TlInAs2 (space group P4/mmm) | PBEsol | a 3.768 Å | unit-cell parameter c 6.767 Å | density 8.107 g/cm3 | average nearest-neighbor distance ⟨dNN⟩ 2.860 Å
Ni₂CoFe (space group Pmm2), -0.5% [001] uniaxial strain | PBE | a 2.501 Å | unit cell dimension b 3.530 Å | unit-cell parameter c 5.051 Å | density 8.646 g/cm3 | average nearest-neighbor distance ⟨dNN⟩ 2.481 Å | smallest first-neighbour distance of nickel 2.474 Å
NiPtFe₂ (space group Pmmm) | PBE | a 2.648 Å | unit cell dimension b 3.672 Å | unit-cell parameter c 5.230 Å | density 11.94 g/cm3 | average nearest-neighbor distance ⟨dNN⟩ 2.522 Å
scheelite-type sodium lanthanum tungstate (space group I-4), +3% [001] uniaxial strain | PBE | a 5.384 Å | unit-cell parameter c 12.09 Å | density 6.233 g/cm3 | average nearest-neighbor distance ⟨dNN⟩ 1.934 Å | smallest first-neighbour distance of sodium 2.611 Å | distance from sodium to the furthest atom in its first coordination sphere 2.614 Å
ordered W₀.₂₅Mo₀.₇₅C (space group Pmm2), +1.6% (001) biaxial strain | r2SCAN | a 2.869 Å | unit cell dimension b 5.927 Å | unit-cell parameter c 5.002 Å | density 10.14 g/cm3 | average nearest-neighbor distance ⟨dNN⟩ 2.206 Å | smallest first-neighbour distance of carbon 2.199 Å
Zr₂TiO₆ (space group Immm) | PBE | a 3.577 Å | unit cell dimension b 5.028 Å | unit-cell parameter c 10.60 Å | density 5.685 g/cm3 | average nearest-neighbor distance ⟨dNN⟩ 2.137 Å
ordered Hf₀.₂₅Zr₀.₂₅Ti₀.₅O₂ (space group C222), -2% (100) biaxial strain | r2SCAN | a 5.636 Å | unit cell dimension b 9.912 Å | unit-cell parameter c 5.396 Å | density 5.436 g/cm3 | average nearest-neighbor distance ⟨dNN⟩ 1.974 Å | smallest first-neighbour distance of zirconium 2.030 Å
Sn2Si3Ge5 (space group Cm), -1.2% biaxial strain in the (100) plane | PBEsol | a 13.56 Å | unit cell dimension b 4.025 Å | unit-cell parameter c 9.865 Å | density 4.818 g/cm3 | average nearest-neighbor distance ⟨dNN⟩ 2.439 Å | smallest first-neighbour distance of silicon 2.390 Å
CuPtAsS₂ (space group Cmc2₁), +1.2% [010] uniaxial strain | r2SCAN | a 3.745 Å | unit cell dimension b 16.02 Å | unit-cell parameter c 5.862 Å | density 7.511 g/cm3 | average nearest-neighbor distance ⟨dNN⟩ 2.294 Å | smallest first-neighbour distance of arsenic 2.279 Å [expt.: CuPtAsS2 (Cmc21): a = 3.756, b = 15.876, c = 5.852 Å (diffraction, on the paper's own axes); unstrained CuPtAsS2 (daomanite, Ama2): density = 7.57 g/cm³]
ordered Cd₀.₂₅Zn₀.₇₅Se₀.₂₅Te₀.₇₅ (space group P3m1), P = 3 GPa | PBEsol | a 4.191 Å | unit-cell parameter c 13.94 Å | density 6.034 g/cm3 | average nearest-neighbor distance ⟨dNN⟩ 2.556 Å | smallest first-neighbour distance of tellurium 2.568 Å | distance from tellurium to the furthest atom in its first coordination sphere 2.706 Å
Eu2Co14Al3 (space group R-3m) | PBE+U | a 8.445 Å | unit-cell parameter c 12.41 Å
TaHf (space group Cmmm) | PBEsol | a 3.351 Å | unit cell dimension b 4.763 Å | unit-cell parameter c 4.809 Å | density 15.55 g/cm3 | average nearest-neighbor distance ⟨dNN⟩ 2.912 Å